At the HSEsol level, SnGeC2O8 [Cmm2] (in the SnGeSi2O8 lattice) shows a calculated direct gap Eg,dir of 4.534 eV.

According to HSE06@PBE, HfSn3O8 [Cmmm] has a calculated direct gap Eg,dir of 2.591 eV.

In experiments on LiCl (Fm-3m), the band gap is 9.4 eV. At the GW (G0W0@LDA) level, B1 LiCl shows a calculated direct gap Eg,dir of 9.204 eV.

According to GLLB-SC, RbAu3Se2 [P-3m1] (+2.4% (0001) biaxial strain) has a calculated direct gap Eg,dir of 3.402 eV.

At the HSE06@PBE level, Sn3GeO8 [Pmmm] shows a calculated direct gap Eg,dir of 2.532 eV.

According to GW (G0W0@PBE), HfTiCl8 [P2] has a calculated direct gap Eg,dir of 5.076 eV.

In the lab, unstrained ZnO (wurtzite, P63mc) shows a band gap of 3.37 eV (bulk). At the HSE06@PBE level, zincite (ZnO) ([0001], [11-20] shear strain component = +1.8%) shows a calculated direct gap Eg,dir of 2.447 eV.

At the GW (G0W0@PBE) level, AgHF2 [R-3m] shows a calculated direct gap Eg,dir of 4.593 eV.

At the PBE+D3 level, Cd2SeTe [P3m1] (-0.8% (0001) biaxial strain) shows a calculated direct gap Eg,dir of 0.176 eV.

According to mBJ, Pb2HfTiO6 [P4/mmm] has a calculated direct gap Eg,dir of 2.303 eV.

As measured, GaAl2N3 (alloy, P63mc) has a band gap of 4.87 eV (film, optical transmittance and reflectance). At the GW (G0W0@PBE) level, GaAl2N3 [P3m1] shows a calculated direct gap Eg,dir of 4.213 eV.

At the PBEsol level, YLuAl2O6 [P-3m1] (pressure: 20 GPa) (remark: doubtful) shows a calculated direct gap Eg,dir of 4.558 eV.